Simulation summary

At the rev-vdW-DF2 level, PNO2F6 [#12] (biaxially strained by -1% in the (001) plane) shows a volume of 11.6 Å³ per atom.

According to revM06, pyrite-type PbO2 has a volume of 12.5 Å³ per atom. Measurements on PbO2 (P42/mnm) find a volume of 13.87 Å³/atom (diffraction).

At the PET-OMat-S (machine-learned potential) level, Sc2In2BN5 [R3m] (at 20 GPa) shows a volume of 10.0 Å³ per atom.

At the DFT (PBEsol) level, brookite (TiO2) ([100] axis strained uniaxially by +1.5%) shows a volume of 10.7 Å³ per atom. Experiment gives unstrained TiO2 (Pbca) a volume of 10.72 Å³/atom (diffraction).

At the DFT (r2SCAN) level, LaAuSnS3 [#63] shows a volume of 26.3 Å³ per atom.

According to PET-OMat-S (machine-learned potential), Co3GeSi [#63] (biaxially strained by -0.8% in the (001) plane) has a volume of 11.9 Å³ per atom.

At the rev-vdW-DF2 level, Zr2SnS6 [#164] shows a volume of 22.6 Å³ per atom.

According to DFT (PBEsol), BaAl2In2O7 [#176] (pressure: 4.5 GPa) has a volume of 13.5 Å³ per atom.

According to PET-OMat-S (machine-learned potential), Ba2Hf13O22 [#64] has a volume of 13.3 Å³ per atom.

At the DFT (r2SCAN) level, Fe3Ni [Cmmm] shows a volume of 11.5 Å³ per atom.

According to rev-vdW-DF2, Nb2Re2S5Te3 [#156] has a volume of 20.4 Å³ per atom.

According to PET-MAD-S 1.6 (machine-learned potential), BaSrHfS4 [#65] has a volume of 26.7 Å³ per atom.

At the PET-OMat-S (machine-learned potential) level, AgAlS2 [#156] ([11-20] axis strained uniaxially by +0.5%) (remark: doubtful: this method may have relaxed the cell to another structure than the given one) shows a volume of 19.0 Å³ per atom. Experimentally, unstrained AgAlS2 (P3m1) has a volume of 18.14 Å³/atom (diffraction).

At the PET-OMat-S (machine-learned potential) level, Sc8In2AlGa [#44] (biaxially strained by +3% in the (100) plane) shows a volume of 23.0 Å³ per atom.

At the PET-OMat-S (machine-learned potential) level, Pt6ZnSb [#123] (biaxially strained by +2.4% in the (001) plane) shows a volume of 16.2 Å³ per atom.

According to MACE-MPA-0 (machine-learned potential), FePt3 [I4/mmm] has a volume of 14.9 Å³ per atom. As measured, FePt3 (Pm-3m) has a volume of 14.42 Å³/atom (diffraction).

At the DFT (PBEsol) level, Pd8Al [#139] (pressure: 1.5 GPa) shows a volume of 14.3 Å³ per atom.

According to r2SCAN+rVV10, TaPt4S6Se4 [#156] has a volume of 20.3 Å³ per atom.

According to PET-MAD-S 1.6+D3(BJ) (machine-learned potential), C7H8N4S [#4] (pressure: 1 GPa) has a volume of 9.3 Å³ per atom. In the lab, C7H8N4S (P21) at ambient pressure shows a volume of 10.49 Å³/atom (296 K, diffraction).

According to DFT (PBEsol), UAg2Si2 [#129] has a volume of 18.1 Å³ per atom.

According to PET-OMAD-S (machine-learned potential), Rh3ReAs4 [#6] (biaxially strained by -1% in the (001) plane) has a volume of 15.3 Å³ per atom.

At the PET-OMat-S (machine-learned potential) level, Ti7Ni6 [#166] (biaxially strained by +0.75% in the (0001) plane) shows a volume of 13.8 Å³ per atom.

According to SevenNet-0 (machine-learned potential), Mg2Ge2P3As [#6] ([001] axis strained uniaxially by -2%) has a volume of 23.4 Å³ per atom.

According to PET-OMat-S (machine-learned potential), Ba2Mg4GaSn3 [#115] ([001] axis strained uniaxially by +1%) has a volume of 29.2 Å³ per atom.